First-principles data

OFR2 gives δ′-Ti2N (I41/amd) (-1.2% uniaxial strain along [001]) a volume of 12.4 Å³ per atom. In experiments on unstrained Ti2N (I41/amd), the volume is 12.58 Å³/atom (diffraction).
PET-OMat-S (machine-learned potential) predicts that orthorhombic Al3CuIrPt (Cmmm) has a volume of 14.0 Å³ per atom.
r²SCAN gives sphalerite-type CdSe a volume of 28.9 Å³ per atom. In experiments on CdSe (P63mc), the volume is 28.05 Å³/atom (diffraction).
rev-vdW-DF2 gives orthorhombic ReTaTe4 (Pmma) a volume of 25.9 Å³ per atom.
HSE predicts that Ga2InPAs2 (P3m1) (+3% biaxial strain in the (0001) plane) has a volume of 25.0 Å³ per atom.
r²SCAN gives monoclinic BCSc6 (P2/m) a volume of 20.7 Å³ per atom.
r²SCAN predicts that orthorhombic AlGa2N2P (Imm2) (+1% (010) biaxial strain) has a volume of 13.9 Å³ per atom.
MACE-MPA-0+D3(BJ) (machine-learned potential) gives trigonal Al2GeO6Zn (P-3m1) a volume of 10.4 Å³ per atom.
DFT-LDA gives cubic BeCd3S4 (P-43m) a volume of 20.9 Å³ per atom.
r2SCAN+rVV10 predicts that triclinic C16H11ClO (P1) (+0.75% uniaxial strain parallel to [010]) has a volume of 9.8 Å³ per atom. As measured, unstrained C16H11ClO (P1) has a volume of 10.22 Å³/atom (100 K, diffraction).
GGA-PBEsol gives Hg3BeSTe3 (R3m) a volume of 29.0 Å³ per atom.
HISS gives triclinic CuSe6Y3 (P-1) a volume of 25.2 Å³ per atom.
r²SCAN gives orthorhombic As4BeGe2Hg (Aem2) a volume of 22.6 Å³ per atom.
SevenNet-l3i5 (machine-learned potential) predicts that rhombohedral La2NbO6Sr (R-3) has a volume of 16.0 Å³ per atom.
r²SCAN gives YV2Ru3 (P4/mmm) (at 6 GPa) a volume of 15.0 Å³ per atom.
GGA-PBEsol gives rhombohedral GeSi5Sn4 (R3m) a volume of 25.7 Å³ per atom.